Computed values

Ti3Mo2 in No. 166 / GGA-PBEsol / volume: 15.7 Å³ per atom
rock-salt GaTe / optPBE-vdW / volume: 26.6 Å³ per atom; vs measured: GaTe (C2/m): volume 29.94 Å³/atom (diffraction)